ordered Ga0.4Al0.6N [Imm2], at 20 GPa
functional: M06-SX
theoretical direct band gap: 5.011 eV
experiment: Ga0.4Al0.6N (alloy, wurtzite, P63mc): band gap 4.72 eV (film, 295 K, optical transmission)

chalcopyrite copper aluminium disulphide, [001] axis strained uniaxially by +3%
functional: PBEsol+D3(BJ)+U
elastic strain energy: 2.846 meV atom⁻¹
uniaxial stress (tension positive): 1.830 GPa